First-principles data

At the PBEsol level, Ga4PAs2Sb (Cm, no. 8) (remark: doubtful) shows a Debye temperature derived from elastic moduli of 321.6 K.
According to PET-MAD-S 1.6 (machine-learned potential), Si3C2Ge (Cmc21) has a Debye temperature derived from elastic moduli of 765.5 K.
At the PBEsol level, MAB phase Mo2AlB2 (Cmmm, no. 65) shows a Debye temperature derived from elastic moduli of 662.1 K.
According to PBEsol, ZnHgS2 (P-4m2, no. 115) has a Debye temperature derived from elastic moduli of 228.9 K.
According to PBE, Mg3SSe2 (P3m1, no. 156) has a Debye temperature derived from elastic moduli of 280.1 K.
At the PBE level, PdCd (P-6m2, no. 187) (cell parameters taken from AgCd) shows a Debye temperature derived from elastic moduli of 186.0 K.
According to PET-OMAD-S (machine-learned potential), GeSi3C3Sn (Cm, no. 8) has a Debye temperature derived from elastic moduli of 603.5 K.
According to PBEsol, Al4AsPN2 (P-42m, no. 111) has a Debye temperature derived from elastic moduli of 509.7 K.
According to PBEsol, MnFePtNi (P4mm) has a Debye temperature derived from elastic moduli of 394.5 K.
At the GFN1-xTB (tight binding) level, SnSi7 (Amm2, no. 38) (cell parameters taken from GeSi7) shows a Debye temperature derived from elastic moduli of 424.3 K.
According to PET-OMat-S (machine-learned potential), Ta2VO6 (P-421m) has a Debye temperature derived from elastic moduli of 483.4 K.
When Sn (I41/amd) is measured, the Debye temperature is 199 K (calorimetric, low-temperature limit). According to LDA, bct Sn (I4/mmm, no. 139) has a Debye temperature derived from elastic moduli of 149.9 K.
At the r²SCAN level, LuYAl2O6 (Imm2) shows a Debye temperature derived from elastic moduli of 615.3 K.
According to PBEsol, NbTaC2 (P4/mmm, no. 123) (cell parameters taken from ZrTaC2) has a Debye temperature derived from elastic moduli of 613.1 K.
At the PET-OMAD-S (machine-learned potential) level, Ga5AlN6 (Cm, no. 8) shows a Debye temperature derived from elastic moduli of 632.8 K.
According to PBEsol, LiScO2 (Pnma, no. 62) has a Debye temperature derived from elastic moduli of 571.4 K.
When Co (Fm-3m) is measured, the Debye temperature is 410 K (cubic). At the PBE level, Co (Fm-3m) shows a Debye temperature derived from elastic moduli of 504.2 K.
According to LDA, CoFe (P-6m2) has a Debye temperature derived from elastic moduli of 640.3 K.
According to PET-OMAD-S (machine-learned potential), InGaPSb (Pmm2, no. 25) has a Debye temperature derived from elastic moduli of 245.2 K.
At the r²SCAN level, CSi7 (I-42m, no. 121) shows a Debye temperature derived from elastic moduli of 740.4 K.
According to PBE, InYAl2N4 (P3m1, no. 156) has a Debye temperature derived from elastic moduli of 432.9 K.
According to SevenNet-0 (machine-learned potential), Ag2ZnSnS4 (I-4, no. 82) has a Debye temperature derived from elastic moduli of 202.2 K.
In experiments on HgTe (F-43m), the Debye temperature is 138 K. At the PBEsol+D3(BJ) level, wurtzite HgTe (P63mc) shows a Debye temperature derived from elastic moduli of 119.7 K.
According to PET-OMAD-S (machine-learned potential), GaAl2NP2 (Imm2) has a Debye temperature derived from elastic moduli of 525.8 K.
According to PBE, TaMoC2 (P4/mmm, no. 123) has a Debye temperature derived from elastic moduli of 605.2 K.
According to PBE, Ga2AlP3 (P3m1, no. 156) has a Debye temperature derived from elastic moduli of 455.4 K.
According to LDA, Ti2Pt2GeSi (P-4m2) has a Debye temperature derived from elastic moduli of 352.7 K.
At the GFN1-xTB (tight binding) level, GaAlAs2 (Pmn2_1, no. 31) shows a Debye temperature derived from elastic moduli of 298.0 K.
At the PBEsol level, Sc5GaN6 (C2/m, no. 12) shows a Debye temperature derived from elastic moduli of 813.2 K.
At the optB88-vdW level, ZnGeN2 (R-3m, no. 166) shows a Debye temperature derived from elastic moduli of 634.6 K.
At the r²SCAN level, wurtzite SiGe (P6_3mc, no. 186) shows a Debye temperature derived from elastic moduli of 478.2 K.
Measurements on MnTe (hexagonal, P63/mmc) find a Debye temperature of 160 K. According to r²SCAN, MnTe (Fm-3m, no. 225) has a Debye temperature derived from elastic moduli of 252.1 K.